Simulation summary

1. LiTl2CuSiTe4 in Cm: HSE06 with spin-orbit coupling computed band gap 0.9 eV
2. Cu2ZnSiSeS3 in Cm: DFT-r2SCAN bulk modulus 84 GPa
3. Y2In3N5 in R3m: DFT-r2SCAN (remark: the magnetic order is undecided) net magnetic moment 0.0 μB/atom
4. BaLa2O4 in Fd-3m: DFT-r2SCAN net magnetic moment 0.0 μB/atom
5. K2Fe2O(BO3)2 in P321: r²SCAN+U+rVV10 computed least direct gap 3.34 eV
6. Ba2NiRuTe6 in P21/c: DFT-r2SCAN volume 32 Å³/atom
7. Co2MnAl in P4/mmm: DFT-r2SCAN formation energy -0.3 eV/atom; vs measured: Co2MnAl (alloy, Pm-3m): formation enthalpy -110.4 kJ/mol, or -0.2861 eV/atom (298 K, high-temperature direct synthesis calorimetry)
8. Zn3NiTe5 in P3: r²SCAN+rVV10 net magnetic moment 0.0 μB/atom